DFT results

compound  symmetry  theory  calculated smallest direct gap [eV]  measured
Lu3NbO7  Pnma  HSE12  4.912  Lu3NbO7 (alloy, Fm-3m): band gap = 3.8 eV (absorption edge in optical transmission)